Mg<sub>4</sub>GaPb (Fd-3m) by DFT (r2SCAN) -> DOS within ~0.4 eV of E<sub>F</sub> 0.345 states/eV per atom, ΔE relative to the P4/mmm configuration -1.231 meV per atom
PdAlCl<sub>6</sub> (P-1), at the lattice parameters of PdGaCl<sub>6</sub> by PBEsol+DMFT -> highest long-lived on-site d-electron moment in the paramagnetic (PM) phase 0.671 μB, maximum equal-time d-shell moment 1.146 μB
indium vanadate-V, (001) in-plane biaxial strain of +2.4%, no out-of-plane cell relaxation by PET-OMAD-S (machine-learned potential) -> energy relative to the unstrained structure 13.71 meV per atom, average of the two in-plane principal stresses (tension taken as positive) 7.795 GPa
Co<sub>2</sub>Cu<sub>2</sub>Ni (P-1), P-1 ordered phase, 50% dissimilar pairs by optPBE-vdW (remark: doubtful: it includes the strain energy of another functional's geometry) -> formation energy 0.13 eV/atom
Ce<sub>3</sub>Te<sub>4</sub> (I-43d) by hybrid DFT (HSE06) (remark: doubtful: the run may have ended in a false, metastable or unconverged electronic or spin state) -> DOS within ~0.4 eV of E<sub>F</sub> 0.942 states/eV per atom, spin polarization near the Fermi level 97.90 %, maximum atom-resolved spin moment 1.223 μB; vs experiment: ordered moment 0.66 μB (for Ce, 1.5 K, neutron powder diffraction)
NaFeF<sub>3</sub> (sodium iron trifluoride) (Cmcm), uniaxially strained by -2% along [010] by DFT (PBEsol) -> DOS within ~0.2 eV of E<sub>F</sub> 0.674 states/eV per atom, spin polarization near the Fermi level -100 %, maximum atom-resolved spin moment 3.645 μB, energy relative to the unstrained structure 1.097 meV per atom, uniaxial stress (tension positive) -1.163 GPa; vs experiment: NaFeF3 (Pnma): ordered moment 4.25 μB (for Fe, at 2 K, by neutron diffraction, on a powder)
InGaAs<sub>2</sub> (P3m1), at the lattice parameters of InGaSb<sub>2</sub> by DFT (PBEsol) -> computed E<sub>g</sub> 0.00 eV; vs experiment: Ga0.5In0.5As (alloy, F-43m): band gap 0.72 eV (polycrystal, 300 K, direct, n = 5e16 to 2.5e18 cm-3, photoconductivity)
Sc<sub>3</sub>AlIn<sub>2</sub>F<sub>14</sub> (Imm2) by DFT (PBEsol) -> absorption edge at α = 10 μm⁻¹ 4.294 eV, reflectivity at 589 nm 8.305 %, RI at 589 nm 1.810, extinction coefficient at 589 nm 0.000, RI at 193 nm 1.510, extinction coefficient at 193 nm 0.304
Fe<sub>2</sub>VCSn (P4/mmm) by DFT (r2SCAN) (remark: not the ground state) -> formation energy -0.03 eV/atom
PtIn<sub>3</sub> (I4/mmm) by r2SCAN+SOC -> DOS within ~0.2 eV of E<sub>F</sub> 0.424 states/eV per atom, ⟨v<sub>F</sub>⟩ 9.026 10⁵ m/s
TeO<sub>2</sub> (tellurium dioxide) (Ima2), under +4.5% shear between [001] and [100] by DFT (PBEsol) -> reciprocal of the direction-averaged inverse hole effective mass 1.415 mₑ, energy relative to the unstrained structure 1.369 meV per atom, shearing stress 0.593 GPa
In<sub>2</sub>Sc<sub>3</sub>GaN<sub>6</sub> (Pm) by LAK -> computed direct band gap 2.103 eV
Zr<sub>2</sub>Mo<sub>2</sub>C<sub>3</sub> (R-3m) by DFT (PBEsol) -> formation energy -0.31 eV/atom
Mg2Y3In (P-3m1) by DFT (PBEsol) -> compression modulus 52 GPa
LaO3 (Cmcm) by BLYP -> DOS within ~0.2 eV of E<sub>F</sub> 0.223 states/eV per atom
Ba<sub>2</sub>MnZnO<sub>2</sub>SeS (P3m1), FM by DFT (r2SCAN) -> mean atomic volume 22.7 Å³/atom
KF (potassium fluoride) (Fm-3m) by DFT (LDA) -> mean atomic volume 17.0 Å³/atom; vs experiment: volume 19.11 Å³/atom (diffraction)
BaZrF<sub>6</sub> (barium hexafluorozirconate) (Fm-3m), (110) in-plane biaxial strain of -2.25% by PET-OMAD-S (machine-learned potential) -> energy relative to the unstrained structure 5.294 meV per atom, average of the two in-plane principal stresses (tension taken as positive) -1.638 GPa
ScHf<sub>2</sub>Fe<sub>9</sub> (R-3m), (0001) in-plane biaxial strain of +1.5% by PET-OMat-S (machine-learned potential) -> energy relative to the unstrained structure 4.697 meV per atom, average of the two in-plane principal stresses (tension taken as positive) 3.647 GPa
tetragonal calcium titanium oxide (I4/mcm), uniaxial [110] strain of +1.5%, laterally clamped by AM05 (remark: doubtful) -> average electron effective mass 0.75 mₑ
Si<sub>3</sub>GeO<sub>8</sub> (I-42m) by r2SCAN+D3(BJ) -> mean atomic volume 10.7 Å³/atom
C4H12F4O2Se2Sn2 (P-1), +2.4% uniaxial strain along [100], other dimensions held by ωB97X -> computed E<sub>g</sub> 9.22 eV
Al<sub>2</sub>GeSe (I-42d), under an applied pressure of 4 GPa by GW (G₀W₀@HSE06) -> computed direct band gap 2.132 eV
Ge<sub>6</sub>Se<sub>5</sub>Te (C2/m), uniaxially strained by -3% along [100] by DFT (PBEsol) -> energy relative to the unstrained structure 5.021 meV per atom, uniaxial stress (tension positive) -2.251 GPa